| crystal | symmetry | case | theory | remark | result | lab value |
|---|---|---|---|---|---|---|
| VCrP | Pnma | (210) face | RPBE | - | N adsorption energy (RPBE) -1.35 eV | - |
| Y2NiAl8 | P4/mmm | - | r²SCAN | - | formation energy of the most stable exchange antisite pair 2.35 eV | - |
| SrPbSIF | P4/nmm | - | optB86b-vdW | - | formation energy from the elements -1.99 eV per atom | - |
| GePBr | Pnma | - | HSE06 | - | calculated smallest valence-to-conduction band separation at the same k-point 2.87 eV | - |
| AgAu2Al3O6 | Cmcm | - | r²SCAN | - | crystal density 8.47 g cm⁻³; formation energy with respect to competing phases 0 meV per atom; atomisation energy per atom 5.26 eV per atom | - |
| silver tetrafluoroborate (AgBF4) | I-4 | - | r²SCAN | - | cell volume per atom 12.0 A^3/atom | AgBF4 (Pnma): volume 12.09 Å³/atom (diffraction) |
| TiSeS | Pmn21 | - | r2SCAN+rVV10 | - | cell volume per atom 21.1 A^3/atom | - |
| YNb3O6 | P-62m | - | r²SCAN | - | bulk modulus K 173 GPa | - |
| iron antimonate (FeSbO4) | P2/c | (110) face | r²SCAN | - | surface formation energy 0.95 J m-2 | - |
| Cs6Pb5AuBr18 | P-1 | - | r2SCAN+rVV10 | the magnetic order is undecided | net magnetic moment μ 0.00 μB per atom | - |
| KGaTi3O8 | P2/m | - | HSE06 | - | calculated smallest valence-to-conduction band separation at the same k-point 4.29 eV | - |
| Cu7Ga8Se16 | P-4 | (100) face | r²SCAN | on the first side of (100), with the saddle 0.12 eV below the gas | energy barrier for dissociating gaseous H2O on the surface (r²SCAN) 0.00 eV | - |
| Be2GeO4 | R-3 | (21-31) face | r²SCAN | - | ionization potential (IP) 7.80 eV | - |
| K3Au3Br8 | C2/c | - | r2SCAN+rVV10 | - | bulk modulus K 19 GPa | - |
| Zn2Ge3O8 | Cmc21 | - | r²SCAN | - | shear modulus of elasticity 86 GPa; Young's modulus 223 GPa | - |
| KNaGa2Ti4O12 | P-1 | - | r2SCAN+rVV10 | - | formation energy from the elements -2.86 eV per atom | - |
| Sc6Ta3C8 | P-31m | - | r²SCAN | - | crystal density 6.96 g cm⁻³; formation energy with respect to competing phases 22 meV per atom; atomisation energy per atom 7.14 eV per atom; density of states at the Fermi level 0.18 per eV per atom | - |
| CsRb2Ag3Sb2 | R-3m | - | r2SCAN+rVV10 | - | cell volume per atom 33.7 A^3/atom | - |
| Ni3GeTe2 | P63/mmc | - | a learned potential, on a structure that the potential relaxed and DFT didn't | - | mean atomic volume of the structure optimised with a machine-learned potential and not with DFT 17.72 A^3/atom; ΔEf with both energy and relaxation from an ML potential instead of DFT -0.305 eV per atom; MLP-predicted formation energy with respect to competing phases for a structure relaxed by the MLP only, without DFT 17 meV per atom | - |
| Ca7PbTe8F48 | R3m | - | r2SCAN0 | - | formation energy from the elements -2.85 eV per atom | - |
| Rb2Te3 | Cmc21 | - | r2SCAN+rVV10 | - | crystal density 4.54 g cm⁻³; formation energy with respect to competing phases -19 meV per atom; atomisation energy per atom 2.69 eV per atom | - |
| CaLu2Rh2GeSi2 | Cmc21 | (021) face | r²SCAN | - | surface formation energy 1.36 J m-2 | - |
| Ti10Cd2PbB16 | P3m1 | - | r²SCAN | - | cell volume per atom 10.4 A^3/atom | - |
| Re10OsC3N2 | P3m1 | - | r²SCAN | - | bulk modulus K 422 GPa | - |